DFT results

Ir3Au5 in P4/mmm by GGA-PBEsol => theoretical electronic band gap 0.00 eV
Ge7SiC4 in P3m1, trigonal by HSE12 => theoretical electronic band gap 0.00 eV
Ga in R-3m by r²SCAN => volume per atom 21.7 Å3/atom [experiment: Ga (Cmcm): volume 18.63 Å³/atom (220 K, diffraction)]
In3Al2P3As2 in R3m, rhombohedral by PET-OMAD-S (machine-learned potential) => single-crystal elastic constant C44 27.72 GPa, ν (Hill average) 0.293, theoretical Vickers hardness (Hv, empirical model) 4.790 GPa, speed of sound (longitudinal, polycrystalline) 4.978 km s⁻¹, polycrystalline transverse sound velocity 2.695 km s⁻¹, Debye temperature ΘD from the average sound velocity 308.8 K
Ga3AlBP5 in R3m by PET-OMat-S (machine-learned potential) => K0 86 GPa
Cs4K2SbP in P-6m2, hexagonal by GGA-PBEsol => modulus of rigidity (Hill average) 5.85 GPa, VRH Young's modulus 15.12 GPa, single-crystal elastic constant C11 20.61 GPa, single-crystal elastic constant C12 10.06 GPa, single-crystal elastic constant C13 6.05 GPa
U2Hf in P6/mmm, hexagonal by LDA+SOC => lowest zone-centre optic mode frequency (negative when imaginary) 101.8 cm^-1
SiO2 in Cc, monoclinic, ε_biax = +1.5% in the (001) plane by HSE => cell parameter a 5.176 angstrom, unit-cell edge length b 8.909 angstrom, lattice parameter c 8.387 angstrom, ρ_calc 2.064 g cm⁻³, average nearest-neighbor distance ⟨dNN⟩ 1.606 angstrom, min. O–1NN distance 1.603 angstrom [experiment: SiO2 (Cc): a = 18.54, b = 4.99, c = 23.83 Å (X-ray diffraction, on the paper's own axes); unstrained SiO2 (tridymite (monoclinic), Cc): density 2.27 g/cm³]
Mg2SiTe4 in I-42m, tetragonal by evGW0@PBEsol => theoretical electronic band gap 2.81 eV
LuCu5 in P6/mmm, hexagonal, in the LuNi5 lattice by GGA-PBEsol => theoretical electronic band gap 0.00 eV
Cu2AuAl in P4/mmm, tetragonal by HSE12s => density of states N(E) averaged over approximately EF ± 0.2 eV 0.230 states/eV per atom, ⟨vF⟩ 12.81 10⁵ m/s
TlHBr2 in I4/mcm, tetragonal by SG4 => K0 16 GPa
La2Sc4As2S in Cm by PET-OMat-S (machine-learned potential) => volume per atom 24.2 Å3/atom
SrMnSO6 in P312 by GGA-PBEsol => electron band mass 1.24 m0
Zr2WHf2C5 in R-3m, rhombohedral, in the Zr2WTi2C5 lattice by r²SCAN+SOC => density of states N(E) averaged over approximately EF ± 0.4 eV 0.196 states/eV per atom
VB3 in R-3m, rhombohedral by TM => density of states N(E) averaged over approximately EF ± 0.2 eV 0.156 states/eV per atom